According to SevenNet-0 (machine-learned potential), inverse spinel Cd<sub>2</sub>SnO<sub>4</sub> (space group Imma) has a mean atomic volume of 14.7 Å³/atom. In experiments on Cd2SnO4 (Pbam), the volume is 12.51 Å³/atom (diffraction).